First-principles data

- FeCo2Pt2Pd3 in P4/nmm, No. 129, SL with (m, n) = (2, 2): SOGGA density of states N(E) averaged over approximately EF ± 0.4 eV 1.065 states/eV per atom, spin polarization near EF -31.86 %, maximum site-projected spin moment 2.952 Bohr magnetons
- K2ZrTiO6 in P2/m, No. 10, SL with (m, n) = (2, 2): rMS-RPBEl me* 1.64 mₑ
- V2RuPt in Pmmm, No. 47, SL with (m, n) = (2, 2): DFT-PBEsol computed energy gap 0.00 eV
- CoNi3Se2S2 in Cmm2, 1 + 1 superlattice: DFT-PBEsol volume per atom 16.7 A^3/atom
- MnZnMo2O8 in P2, 1 + 1 superlattice: DFT-r2SCAN theoretical density 5.497 g/cm3, mean nearest-neighbor separation 1.864 angstrom, a 4.716 angstrom, cell length b 5.737 angstrom, lattice parameter c 4.916 angstrom, lattice angle β of the conventional cell 90.22 degrees
- LaAgIn3 in I4mm: DFT-r2SCAN ΔEf -0.47 eV/atom
- AgAu6In in P-6m2, No. 187: DFT (LDA) (remark: doubtful: the k-mesh, or the interpolation on it, may be too coarse) density of states N(E) averaged over approximately EF ± 0.4 eV 0.280 states/eV per atom
- fluorite-type platinum dialuminide in Fm-3m, No. 225: MS-B86bl volume per atom 17.3 A^3/atom [experiment: volume 17.20 Å³/atom (diffraction)]
- CeAuGe in P63mc: DFT-PBEsol theoretical density 10.45 g/cm3, mean nearest-neighbor separation 2.740 angstrom, a 4.399 angstrom, lattice parameter c 7.772 angstrom, average distance between Au and its 3 nearest neighbours 2.560 angstrom [experiment: a = 4.457, c = 7.91 Å (NdPdSb type)]
- aluminium diboride in P6/mmm, No. 191: DFT-PBEsol volume per atom 8.5 A^3/atom
- NbSeS in R3m, 4 + 4 superlattice: rVV10 K0 49 GPa
- OsAl2 in Pnma, No. 62: DFT-PBEsol volume per atom 13.9 A^3/atom
- zirconium(IV) sulfide in Fm-3m, No. 225: DFT-r2SCAN optical absorption threshold at 10 per micron 1.431 eV, R at 589 nm 35.70 %, index of refraction n for 589 nm light 3.728, 589 nm extinction coefficient 0.916, index of refraction n for 193 nm light 1.097, 193 nm extinction coefficient 2.333 [experiment: ZrS2 (P-3m1): refractive index 1.74 (at 589 nm, least principal value)]
- rock-salt tantalum monocarbide: DFT-HSE06 density of states N(E) averaged over approximately EF ± 0.4 eV 0.260 states/eV per atom, shear modulus (VRH average) 246.8 GPa, Young's modulus E in the Hill approximation 600.4 GPa, C11 796.1 GPa, C12 130.9 GPa, C44 201.9 GPa [experiment: shear modulus 220 GPa (B1, 300 K), Young's modulus 538 GPa (polycrystal, 298 K, C/Ta 0.994, adjusted to zero porosity), C11 550 GPa (B1, single crystal, neutron data), C12 150 GPa (B1, single crystal, neutron data), C44 153 GPa (B1, single crystal, ultrasonics)]
- SrRhNiSb2 in P4/nmm, No. 129: DFT-r2SCAN density of states N(E) averaged over approximately EF ± 0.4 eV 0.587 states/eV per atom
- Cs2MoI3Br3 in P-3m1, No. 164, SL with (m, n) = (2, 2): DFT-HSE06 maximum site-projected spin moment 1.798 Bohr magnetons